Simulation summary

1. CaZrPd$_2$ (P4/mmm): HSE12 (remark: without LO-TO splitting) ω$_{max}$(Γ) 199 cm-1
2. Ga$_3$AlN$_2$P$_2$ (P3m1): HSE06 (remark: doubtful: differences from other cells or methods may come from unequal k-meshes, smearings or other settings; without LO-TO splitting) ω$_{max}$(Γ) 655 cm-1
3. Al$_5$P$_3$BiSb (R3m), under +5.4% shear between [1$\bar{1}$00] and [0001]: PBEsol (remark: without LO-TO splitting) ω$_{max}$(Γ) 432 cm-1
4. Al$_6$As$_5$Sb (P$\bar{4}$m2): PBEsol (remark: without LO-TO splitting) ω$_{max}$(Γ) 377 cm-1
5. ZnS (P3m1), (10$\bar{1}$0) biaxial strain, ε = -1.5%: r2SCAN (remark: without LO-TO splitting) ω$_{max}$(Γ) 350 cm-1 [measured: unstrained ZnS (F-43m): highest zone-centre phonon = 277 cm⁻¹ (Raman scattering at room temperature)]
6. ZrAl2 (P6/mmm): AM05 (remark: without LO-TO splitting) ω$_{max}$(Γ) 412 cm-1
7. YAl$_3$O$_6$ (R3), +1.5% uniaxial strain parallel to [0001]: r2SCAN (remark: without LO-TO splitting) ω$_{max}$(Γ) 758 cm-1
8. CaCdLaAg (P4mm): PBEsol (remark: without LO-TO splitting) ω$_{max}$(Γ) 163 cm-1
9. ordered Sn$_{0.6}$Si$_{0.3}$Ge$_{0.1}$ (R3m), -1% uniaxial strain parallel to [11$\bar{2}$0]: r2SCAN (remark: without LO-TO splitting) ω$_{max}$(Γ) 364 cm-1
10. beta-TeO$_3$, at 8 GPa: r2SCAN (remark: without LO-TO splitting) ω$_{max}$(Γ) 890 cm-1
11. ScCuS$_2$ (P$\bar{4}$2$_1$m): HSE06 (remark: without LO-TO splitting) ω$_{max}$(Γ) 363 cm-1
12. CaHfNi$_2$ (P4/mmm): HSE06 (remark: without LO-TO splitting) ω$_{max}$(Γ) 193 cm-1
13. ZrSSe (Pnma): r2SCAN (remark: without LO-TO splitting) ω$_{max}$(Γ) 307 cm-1
14. Cs$_2$KAuF$_6$ (Fm$\bar{3}$m): PBEsol (remark: doubtful: the cells may be in different spin or electronic states, so their differences needn't come from the stated change; without LO-TO splitting) ω$_{max}$(Γ) 464 cm-1
15. TaSiSb (P4/nmm): PBEsol (remark: without LO-TO splitting) ω$_{max}$(Γ) 368 cm-1
16. Mg$_2$AuCu (Fm$\bar{3}$m): LDA (remark: without LO-TO splitting) ω$_{max}$(Γ) 285 cm-1